DFT results

HSE06, on the structure from r2SCAN+rVV10, of the electrons alone, at long wavelengths run on beta-SnS in Cmcm finished: birefringence in HSE06 = 0.901, refractive index in HSE06 = 3.922 [experimental value: SnS (orthorhombic): refractive index 3.6 (single crystal, infrared, extrapolated to zero wavelength, excluding lattice and free-carrier parts, infrared reflection)]
HSE06, on the structure from r2SCAN, of the electrons alone, at long wavelengths run on rhombohedral BaHf(BO3)2 in No. 167 finished: birefringence in HSE06 = 0.124, refractive index in HSE06 = 1.751
HSE06, on the structure from r2SCAN+rVV10, of the electrons alone, at long wavelengths run on orthorhombic calcium titanium oxide in No. 62 finished: birefringence in HSE06 = 0.008, refractive index in HSE06 = 2.237 [experimental value: size of the birefringence 0.002 (perovskite, orthorhombic, single crystal, at 589 nm), refractive index 2.34 (perovskite, at 589 nm)]
HSE06, on the structure from r2SCAN+rVV10, of the electrons alone, at long wavelengths run on orthorhombic Sc2TiO5 in No. 36 finished: birefringence in HSE06 = 0.035, refractive index in HSE06 = 2.010
HSE06, on the structure from r2SCAN+rVV10, of the electrons alone, at long wavelengths run on monoclinic SbS2 in No. 12 finished: birefringence in HSE06 = 0.908, refractive index in HSE06 = 3.163
HSE06, on the structure from r2SCAN+rVV10, of the electrons alone, at long wavelengths run on Cu4HfTe4 in P-43m finished: birefringence in HSE06 = 0.000, refractive index in HSE06 = 2.883
HSE06, on the structure from r2SCAN, of the electrons alone, at long wavelengths run on Na2ZnO2 in P21/c finished: birefringence in HSE06 = 0.031, refractive index in HSE06 = 1.736
HSE06, on the structure from r2SCAN, of the electrons alone, at long wavelengths run on chalcopyrite AgGaS2 in I-42d finished: birefringence in HSE06 = 0.054, refractive index in HSE06 = 2.394 [experimental value: size of the birefringence 0.053 (single crystal, negative uniaxial), refractive index 2.4 (chalcopyrite)]
HSE06, on the structure from r2SCAN, of the electrons alone, at long wavelengths run on orthorhombic silver thioarsenate in No. 31 finished: birefringence in HSE06 = 0.057, refractive index in HSE06 = 2.524
HSE06, on the structure from r2SCAN+rVV10, of the electrons alone, at long wavelengths run on chalcopyrite CuBSe2 in No. 122 finished: birefringence in HSE06 = 0.020, refractive index in HSE06 = 2.797
HSE06, on the structure from r2SCAN, of the electrons alone, at long wavelengths run on tetragonal Gd2Ni2O5 in No. 123 finished: birefringence in HSE06 = 0.202, refractive index in HSE06 = 2.435
HSE06, on the structure from r2SCAN, of the electrons alone, at long wavelengths run on orthorhombic SnAs4O12 in No. 60 finished: birefringence in HSE06 = 0.081, refractive index in HSE06 = 1.732
HSE06, on the structure from r2SCAN+rVV10, of the electrons alone, at long wavelengths run on orthorhombic HgCdPCl in No. 51 finished: birefringence in HSE06 = 0.112, refractive index in HSE06 = 2.257
HSE06, on the structure from r2SCAN, of the electrons alone, at long wavelengths run on trigonal PbAs2O6 in No. 162 finished: birefringence in HSE06 = 0.010, refractive index in HSE06 = 1.980 [experimental value: refractive index 2.2 (mean index, visible light)]
HSE06, on the structure from r2SCAN, of the electrons alone, at long wavelengths run on monoclinic ScGaO3 in No. 12 finished: birefringence in HSE06 = 0.078, refractive index in HSE06 = 1.898
HSE06, on the structure from r2SCAN, of the electrons alone, at long wavelengths run on CaCrO4 in I41/amd finished: birefringence in HSE06 = 0.098, refractive index in HSE06 = 1.805
HSE06, on the structure from r2SCAN+rVV10, of the electrons alone, at long wavelengths run on monoclinic digallium pentatelluride in No. 12 finished: birefringence in HSE06 = 1.194, refractive index in HSE06 = 3.420
HSE06, on the structure from r2SCAN, of the electrons alone, at long wavelengths run on fluorite calcium fluoride finished: birefringence in HSE06 = 0.000, refractive index in HSE06 = 1.455 [experimental value: refractive index 1.43 (typical value); CaF2 (Fm-3m): size of the birefringence 0.0025 (evaporated film, from columnar microstructure, optic axis normal to film)]
HSE06, on the structure from r2SCAN+rVV10, of the electrons alone, at long wavelengths run on triclinic Ba2Ti11O24 in No. 1 finished: birefringence in HSE06 = 0.203, refractive index in HSE06 = 2.189
HSE06, on the structure from r2SCAN+rVV10, of the electrons alone, at long wavelengths run on monoclinic Tl3ScSe3 in No. 11 finished: birefringence in HSE06 = 0.112, refractive index in HSE06 = 2.969
HSE06, on the structure from r2SCAN, of the electrons alone, at long wavelengths run on monoclinic Ag3Ga(PO4)2 in No. 12 finished: birefringence in HSE06 = 0.041, refractive index in HSE06 = 1.865
HSE06, on the structure from r2SCAN, of the electrons alone, at long wavelengths run on trigonal ordered Ge0.125Si0.875O2 in No. 152 finished: birefringence in HSE06 = 0.009, refractive index in HSE06 = 1.548
HSE06, on the structure from r2SCAN, of the electrons alone, at long wavelengths run on MgCdO2 in R-3m finished: birefringence in HSE06 = 0.032, refractive index in HSE06 = 1.995
HSE06, on the structure from r2SCAN, of the electrons alone, at long wavelengths run on monoclinic AlNbO4 in C2/m finished: birefringence in HSE06 = 0.092, refractive index in HSE06 = 1.929
HSE06, on the structure from r2SCAN, of the electrons alone, at long wavelengths run on wolframite indium tantalate finished: birefringence in HSE06 = 0.074, refractive index in HSE06 = 2.062
HSE06, on the structure from r2SCAN, of the electrons alone, at long wavelengths run on tetragonal Sr2HfO4 in No. 138 finished: birefringence in HSE06 = 0.002, refractive index in HSE06 = 1.893
HSE06, on the structure from r2SCAN, of the electrons alone, at long wavelengths run on orthorhombic osmium disilicide in No. 64 finished: birefringence in HSE06 = 0.137, refractive index in HSE06 = 3.786
HSE06, on the structure from r2SCAN, of the electrons alone, at long wavelengths run on rhombohedral Gd3YO6 in No. 148 finished: birefringence in HSE06 = 0.015, refractive index in HSE06 = 1.920
HSE06, on the structure from r2SCAN, of the electrons alone, at long wavelengths run on orthorhombic GeAs4O12 in No. 60 finished: birefringence in HSE06 = 0.025, refractive index in HSE06 = 1.613
HSE06, on the structure from r2SCAN+rVV10, of the electrons alone, at long wavelengths run on CuAu-I-type GaSb0.5As0.5 finished: birefringence in HSE06 = 0.031, refractive index in HSE06 = 3.558
HSE06, on the structure from r2SCAN, of the electrons alone, at long wavelengths run on Rb2W2O7 in P21/c finished: birefringence in HSE06 = 0.209, refractive index in HSE06 = 1.887
HSE06, on the structure from r2SCAN, of the electrons alone, at long wavelengths run on orthorhombic neodymium scandate in No. 62 finished: birefringence in HSE06 = 0.047, refractive index in HSE06 = 2.058 [experimental value: NdScO3 (Pnma): refractive index 2.15 (film, ellipsometry at 400 nm)]